Computed values

[SevenNet-0+D3(BJ) (machine-learned potential)] ordered MoSe1.5Te0.5 (P3m1), -1% axial strain in the [11-20] direction: mean atomic volume = 21.2 Å^3/atom
[PBE+U] LaBiV2O7 (Imma): mean atomic volume = 12.8 Å^3/atom
[PBE] ordered W0.5Mo0.5O3 (P4mm), +2% isotropic strain within the (001) plane: mean atomic volume = 14.7 Å^3/atom
[PBEsol] TiMoN2 (P-6m2), under 6 GPa: mean atomic volume = 9.5 Å^3/atom
[PET-OMat-S (machine-learned potential)] gamma-Si3N4 (Fd-3m), -1.6% biaxial strain in the (001) plane: mean atomic volume = 8.3 Å^3/atom; vs observed: unstrained Si3N4 (P63/m): volume 10.39 Å³/atom (200 K, diffraction)
[LDA] BaSrNb2O6 (Fm-3m), +1.5% biaxial strain in the (001) plane: mean atomic volume = 13.2 Å^3/atom
[PW91] In4P2AsSb (P-4m2), +1.5% biaxial strain in the (001) plane: mean atomic volume = 29.7 Å^3/atom
[rev-vdW-DF2] MoH (P4_2/mmc): mean atomic volume = 9.5 Å^3/atom
[Stillinger-Weber (force field)] Cd2Zn2S3Se (Cm): mean atomic volume = 23.0 Å^3/atom
[PBEsol] TiWO4 (I-4m2): mean atomic volume = 10.8 Å^3/atom
[PBE+D3] Al4PN3 (P-43m): mean atomic volume = 12.8 Å^3/atom
[PBE] TiSiC2 (P3m1), P3m1 order with 25% unlike pairs: mean atomic volume = 11.8 Å^3/atom
[optB88-vdW] MoSSe (P-6m2): mean atomic volume = 19.8 Å^3/atom
[PET-MAD-S 1.6 (machine-learned potential)] BiScAlN3 (P3m1): mean atomic volume = 12.0 Å^3/atom
[rVV10] ReW3Se4Te4 (P3m1): mean atomic volume = 23.9 Å^3/atom
[PBE] Sc5In2N7 (R-3m), +1.5% isotropic strain within the (0001) plane: mean atomic volume = 12.2 Å^3/atom
[PET-OMat-S (machine-learned potential)] L11 PtCo (R-3m): mean atomic volume = 13.6 Å^3/atom; vs observed: PtCo (P4/mmm): volume 13.34 Å³/atom (diffraction)
[PBE+U] BaMn3O7 (Pmmn): mean atomic volume = 15.3 Å^3/atom
[PBE] W3Ta2 (Fmmm): mean atomic volume = 16.9 Å^3/atom
[PET-OMat-S (machine-learned potential)] Co2PtNiSi4 (Pm), at 3 GPa: mean atomic volume = 12.6 Å^3/atom
[SevenNet-l3i5 (machine-learned potential)] SrPbTi2O6 (Pmm2): mean atomic volume = 14.0 Å^3/atom
[PBE+D3(BJ)] ordered SnSe1.25S0.75 (P3m1): mean atomic volume = 24.3 Å^3/atom
[rev-vdW-DF2] SnBi2Te4 (I-4m2), +1% axial strain in the [001] direction: mean atomic volume = 36.9 Å^3/atom
[PBE] MgPb4SSe4 (I4mm), +2.4% isotropic strain within the (110) plane: mean atomic volume = 29.3 Å^3/atom